DFT results

Task: estimate the GGA-PBE result for YVSi2S2 (space group P4mm).
Answer: magnetization M 0.1 μB/atom

Task: estimate the GGA-PBE result for manganese replacing iron (site 2 of 3) in Fe5PtNi4 intermetallic (space group P4/mmm) (20% Mn).
Answer: near-Fermi-level density of states (DOS, window half-width ≈ 0.4 eV) 0.878 states/eV per atom, spin polarization around the Fermi energy -30.78 %, total spin moment per cell 16.73 μ_B and maximum local spin moment 3.139 μ_B

Task: estimate the r²SCAN result for a two-dimensional crystal of indium aluminum selenide (InAlSe2) (remark: doubtful).
Answer: CBM depth below vacuum 4.3 eV

Task: estimate the GGA-PBE result for cobalt nickel silicide (Co2NiSi6) (space group P-3m1) (remark: doubtful: it includes the strain energy of another functional's geometry).
Answer: formation energy -0.4 eV/atom

Q: What does GGA-PBE give for cadmium zinc selenide (Cd3ZnSe4) (space group Pmm2)?
A: The K0 is 47 GPa.

Task: estimate the GGA-PBE result for delafossite CuInO2 (space group R-3m).
Answer: a-axis length 3.347 Å, c-axis lattice parameter 17.48 Å, crystal density 6.182 g/cm3, mean NN distance 1.938 Å and minimum nearest-neighbour distance 1.849 Å
Measurements on CuInO2 (R-3m) find a = 3.292, c = 17.388 Å (delafossite).

Q: What does GGA-PBE give for the (11-20) surface of lead aluminum hafnium oxide (PbAl2HfO6) (space group P-3m1) (3.5 Å film)?
A: The E_surf is 0.3 J/m2.

Q: What does PBE0@PBE give for a two-dimensional crystal of hafnium sulfide (HfS3) (space group P21/m) (1 layer)?
A: The computed smallest direct gap is 2.748 eV.
As measured, HfS3 (monoclinic ZrSe3-type, P21/m) has a smallest direct gap of 2.3 eV (nanostructure, UV-vis-NIR absorption).

Q: What does HSE03 give for the (11-20) surface of gallium aluminum phosphide (GaAl4P5) (space group R3m) (7.7 Å film)?
A: The ionization potential (IP) is 6.1 eV.

Task: estimate the DFT-LDA result for a two-dimensional crystal of tin platinum selenide (SnPtSe4).
Answer: ionization potential (IP) 5.7 eV

Q: What does r²SCAN give for oxygen replacing nitrogen (next to 3 Hf and 3 Zr) in CHfN2Zr2 (space group P3m1) (1 in 8)?
A: The a-axis length is 3.262 Å, the c-axis lattice parameter is 7.965 Å, the mean distance between the dopant and its 6 nearest neighbours is 2.378 Å and the ΔV_atom/V_atom is 0.149 %.

Task: estimate the MACE-MPA-0 (machine-learned potential) result for Cd2HgZnS4 (space group P3m1).
Answer: formation energy -0.5 eV/atom